{"compound": "(10-10) Y3NiZn2Al3 surface", "space_group": "P-62m", "system": "thickness t = 12.0 Å", "method": "r2SCAN meta-GGA", "work function [eV]": 3.0}
{"compound": "Be2Nb3", "space_group": "P4/mbm", "system": "manganese at the niobium position (MnNb) (12-fold site), 1 out of 18", "method": "DFT (PBEsol)", "density of states within about 0.4 eV of the Fermi level [states/eV per atom]": 0.836}
{"compound": "(11-20) SrCaCu2P2 surface", "space_group": "P-3m1", "system": "thickness t = 6.0 Å", "method": "r2SCAN meta-GGA", "mean distance to the nearest neighbour [Å]": 2.479, "distance between the film's outermost nuclei [Å]": 4.270, "shortest distance between two atoms [Å]": 2.231}
{"compound": "Mg3CdZn4O8", "space_group": "P3m1", "method": "AK13", "theoretical widest gap near the Fermi level [eV]": 1.650, "theoretical gap between filled and empty levels [eV]": 1.650}
{"compound": "Ta2PtAl3", "space_group": "R-3m", "system": "neutral N interstitial, 24-atom cell", "method": "AM05", "density of states within about 0.4 eV of the Fermi level [states/eV per atom]": 0.391}
{"compound": "Hf2ZrIr9", "space_group": "P4/mmm", "method": "DFT (PBEsol)", "elastic constant C33 [GPa]": 440.4, "elastic constant C44 [GPa]": 227.3, "Poisson's ratio (Hill average)": 0.270}
{"compound": "HgZn2S2Se", "space_group": "R3m", "system": "neutral sulfur vacancy defect (VS) (next to 1 Hg and 3 Zn), supercell size: 24 atoms, reference: pure elements", "method": "HSE06 hybrid DFT", "remark": "doubtful: it includes the strain energy of another functional's geometry", "formation energy [eV]": 2.3}
{"compound": "Co2ZnAl3", "space_group": "P4/mmm", "method": "DFT (PBEsol)", "density of states within about 0.2 eV of the Fermi level [states/eV per atom]": 0.481, "spin polarisation near the Fermi level [%]": 19.52, "shear modulus (Hill average) [GPa]": 53.95, "Young's modulus (Hill average) [GPa]": 142.7, "elastic constant C11 [GPa]": 193.5, "elastic constant C12 [GPa]": 115.3}
{"compound": "Cd3SSe2", "space_group": "P31m", "system": "tellurium at the selenium position (TeSe) (site 2 of 2), 1 out of 12", "method": "MS-B86bl", "remark": "doubtful: it includes the strain energy of another functional's geometry", "substitution energy [eV]": 0.3}
{"compound": "SnZnS2", "space_group": "P6_3mc", "system": "2D sheet, 1L", "method": "r2SCAN+rVV10", "mean distance to the nearest neighbour [Å]": 2.413, "height between the outermost atoms [Å]": 4.558, "lattice constant a [Å]": 3.809}
{"compound": "Hf2SnSSe5", "space_group": "Cm", "system": "sheet, 1 layer", "method": "rVV10", "electron affinity [eV]": 5.8}
{"compound": "TiIrSi", "space_group": "Pnma", "system": "gold at the iridium position (AuIr), 1 out of 8", "method": "DFT (PBEsol)", "substitution energy [eV]": 1.4}
{"compound": "HfTiPd4Al2", "space_group": "P-6m2", "system": "germanium at the aluminum position (GeAl), 1 out of 8", "method": "r2SCAN meta-GGA", "density of states within about 0.4 eV of the Fermi level [states/eV per atom]": 0.531}
{"compound": "GaNbO4", "space_group": "P2/c", "system": "(001) surface, 9.9 Å film", "method": "HSE06 hybrid DFT", "mean distance to the nearest neighbour [Å]": 1.876, "distance between the film's outermost nuclei [Å]": 9.071, "shortest distance between two atoms [Å]": 1.798}
{"compound": "LiBeAs", "space_group": "P63mc", "system": "(11-20) surface, 5.8 Å film", "method": "rev-vdW-DF2", "electron affinity [eV]": 4.1}
{"compound": "KRbSe2O8F2", "space_group": "P1", "method": "r2SCAN meta-GGA", "remark": "doubtful: it includes the strain energy of another functional's geometry", "energy of mixing from RbSeO4F and KSeO4F in the P-1 structure [meV/atom]": 1.608}
{"compound": "MnCoPtNi", "space_group": "Pmmm", "system": "Cu substituting for Pt, 1 in 8", "method": "DFT (PBEsol)", "density of states within about 0.4 eV of the Fermi level [states/eV per atom]": 1.254, "spin polarisation near the Fermi level [%]": 21.03, "net spin moment of the cell [μB]": 35.44, "largest spin moment on one atom [μB]": 2.897}
{"compound": "Mn2CoAl2B2", "space_group": "Cmmm", "method": "HSE06 hybrid DFT", "remark": "doubtful: the run may have ended in a false, metastable or unconverged electronic or spin state", "density of states within about 0.2 eV of the Fermi level [states/eV per atom]": 0.185, "spin polarisation near the Fermi level [%]": 18.16, "largest spin moment on one atom [μB]": 0.919}
{"compound": "Fe-langasite Sr3Fe3Si2SbO14", "system": "zinc at the iron position (ZnFe), 1 out of 6", "method": "vdW-DF2", "remark": "not the ground state; doubtful", "theoretical widest gap near the Fermi level [eV]": 0.435}
{"compound": "Hf2CBi", "space_group": "P6_3/mmc", "method": "r2SCAN+SOC", "remark": "doubtful: it includes the strain energy of another functional's geometry", "formation energy [eV per atom]": -0.7}
{"compound": "Ca2CdPAs", "space_group": "Cmc21", "method": "DFT (PBEsol)", "theoretical band gap [eV]": 1.1}
{"compound": "Fe2Ir9Ni", "space_group": "P4/mmm", "system": "neutral Ni-on-Fe antisite, 48-atom cell, from the pure elements", "method": "r2SCAN meta-GGA", "remark": "doubtful: the cells may be in different spin or electronic states, so their differences needn't come from the stated change", "formation energy [eV]": -4.7}
{"compound": "Mg4Ag6InHg", "space_group": "P2/m", "method": "GAM", "density of states within about 0.4 eV of the Fermi level [states/eV per atom]": 0.267}
{"compound": "Ta2NbW5", "space_group": "P2/m", "system": "hafnium at the tantalum position (HfTa) (next to 2 Nb, 2 Ta and 4 W), 12.5% Hf doping", "method": "HISS", "density of states within about 0.4 eV of the Fermi level [states/eV per atom]": 0.529}
{"compound": "PbSnSe2", "space_group": "Cmmm", "system": "(001) surface, 15.1 Å film", "method": "DFT-LDA", "ionization energy [eV]": 4.3}
{"compound": "LiCuAl2Se4", "space_group": "I-4", "system": "zinc at the lithium position (ZnLi), 1 out of 8", "method": "DFT (PBEsol)", "theoretical widest gap near the Fermi level [eV]": 1.563, "theoretical gap between filled and empty levels [eV]": 0.000}
{"compound": "(101) Sr2La4Sn3O2 surface", "space_group": "I4/mmm", "system": "thickness t = 4.8 Å", "method": "r2SCAN+rVV10", "work function [eV]": 2.3}
{"compound": "GeSi13C2", "space_group": "Cm", "system": "neutral O interstitial, 32-atom cell", "method": "r2SCAN meta-GGA", "density of states within about 0.4 eV of the Fermi level [states/eV per atom]": 0.076}
{"compound": "WRh3", "space_group": "P63/mmc", "system": "Fe substituting for W, 1 in 6", "method": "r2SCAN meta-GGA", "substitution energy [eV]": 0.5}
{"compound": "(010) BeGeN2 surface", "space_group": "Pna2_1", "system": "thickness t = 5.9 Å", "method": "vdW-DF2", "electron affinity [eV]": 4.0}
{"compound": "Mo2As3", "space_group": "C2/m", "method": "r2SCAN meta-GGA", "lattice constant a [Å]": 13.41, "lattice constant b [Å]": 3.275, "lattice constant c [Å]": 9.664, "density [g/cm³]": 7.936, "mean distance to the nearest neighbour [Å]": 2.509, "β of the conventional cell [°]": 124.7, "observed": "b = 3.235, c = 9.643 Å (quoted from ICSD 43184, on the paper's own axes)"}
{"compound": "Ge3Bi2S6", "space_group": "R3m", "system": "neutral Bi interstitial, 33-atom cell, from the pure elements", "method": "rVV10", "formation energy [eV]": 0.7}